Computed values

crystal, space group, case, theory, remark, result, lab value
Cs2CrClBr5, "I4mm, tetragonal", +2.4% biaxial strain in the (001) plane, PET-OMat-S (machine-learned potential), -, cell volume per atom 36.4 A^3/atom, -
Cu4CdAl, "C2/m, monoclinic", -, PBEsol, -, lowest zone-center optical phonon frequency (negative if imaginary) 54.13 cm-1, -
FeCo2Sn, P4/mmm, -, r2SCAN, -, electronic DOS in a window of about ±0.2 eV centered on the Fermi energy 0.241 states/eV per atom; mean magnitude of the group velocity on the Fermi surface 6.616 10⁵ m/s; degree of spin polarisation around EF 19.42 %; largest local magnetic moment (spin contribution) 3.162 μB, -
La9Fe2Sn3, "P-3m1, trigonal", -, mBEEF, -, electronic DOS in a window of about ±0.4 eV centered on the Fermi energy 0.737 states/eV per atom, -
ordered NbW0.5Mo0.5, "Fm-3m, cubic", -, SevenNet-l3i5 (machine-learned potential), -, G_Hill 41.38 GPa; Young's modulus E in the Hill approximation 117.0 GPa; C11 293.5 GPa; C12 194.6 GPa; C44 36.73 GPa; Poisson's ratio (Voigt–Reuss–Hill average) 0.414, -
Ta2Nb3Hg, Cmmm, -, r²SCAN+rVV10, -, E_f 0.07 eV atom⁻¹, -
ZrTiMoCo, "P4mm, tetragonal", -, PBEsol+SOC, -, electronic DOS in a window of about ±0.2 eV centered on the Fermi energy 0.940 states/eV per atom; largest local magnetic moment (spin contribution) 0.448 μB; maximum absolute local orbital moment 0.030 μB, -
HfSiO4, F-43m, +2.4% uniaxial strain along [110], PBEsol, without LO-TO splitting, maximum zone-center phonon frequency (no LO-TO splitting) 1056 cm-1, "unstrained HfSiO4 (I41/amd): highest zone-centre phonon 1022 cm⁻¹ (powder, Raman spectroscopy)"
higher manganese silicide Mn4Si7, -, -1.6% uniaxial strain along [001], r2SCAN, doubtful, electron effective mass m* 1.56 m_e, -
In, Pm-3n, -, HSE06, -, calculated band-gap energy 0.00 eV, "In (I4/mmm): band gap 0 eV (a metal, no gap)"
RbSeO4F, "P-1, triclinic", on the lattice of RbSO4F, PBEsol, -, calculated band-gap energy 2.87 eV, -
pyrochlore Bi2Sn2O7, Fd-3m, -1% uniaxial strain along [110], LDA, -, calculated lowest direct band-gap energy E_dir 2.851 eV, -
Hg5SnSTeSe4, "Cm, monoclinic", -, PBEsol, -, mean bond length between the Hg site and its 6 nearest neighbours 2.878 Å, -
V2IrNi2Si4, "P3m1, trigonal", "+2% uniaxial strain along [0001], other dimensions held", PBEsol, -, electronic DOS in a window of about ±0.2 eV centered on the Fermi energy 0.566 states/eV per atom; degree of spin polarisation around EF 37.90 %; largest local magnetic moment (spin contribution) 0.602 μB; strain energy 4.879 meV/atom; stress along the uniaxial loading direction (positive for tension) 5.536 GPa, -
LaSeO, "Cmce, orthorhombic", -, vdW-DF, -, cell volume per atom 22.4 A^3/atom, -
C10H7Sb3, "P-1, triclinic", at 3 GPa, HSE06+D3(BJ), -, calculated band-gap energy 0.17 eV, -
Hg2RhAl3, "R-3m, rhombohedral", at 10 GPa, HSE06, -, calculated band-gap energy 0.00 eV, -
Sn2TeSe6, "P-31m, trigonal", -, MACE-MPA-0+D3(BJ) (machine-learned potential), -, E_f -0.30 eV atom⁻¹, -
TaTiCo6, Pmm2, -, r2SCAN, doubtful, cell volume per atom 12.1 A^3/atom, -
LaNiO6I, "P312, trigonal", -, mBEEF, -, largest local magnetic moment (spin contribution) 1.669 μB, -
ordered ZnS0.75Se0.25, "P-4m2, tetragonal", -, MACE-MPA-0 (machine-learned potential), -, G_Hill 29.71 GPa; Young's modulus E in the Hill approximation 77.57 GPa; C11 115.7 GPa; C12 28.71 GPa; C13 54.90 GPa; C33 89.13 GPa, -
TaPt3, Pm-3m, -1% biaxial strain in the (110) plane, LAK, -, electronic DOS in a window of about ±0.2 eV centered on the Fermi energy 1.124 states/eV per atom; mean magnitude of the group velocity on the Fermi surface 2.694 10⁵ m/s, -
cubic perovskite RbCdF3, -, -, HSE06, -, calculated lowest direct band-gap energy E_dir 6.782 eV; direction-averaged hole mass mh (harmonic mean) 0.973 m_e; median energy of optical transitions 16.74 eV, -
InAlB2N4, "I-42m, tetragonal", -, HSE06, -, "C33 481.2 GPa; C44 168.2 GPa; Poisson's ratio (Voigt–Reuss–Hill average) 0.249; hardness (Vickers, empirical estimate) 22.96 GPa; polycrystalline longitudinal elastic wave velocity vl 9.449 km/s; polycrystalline shear wave velocity 5.460 km/s", -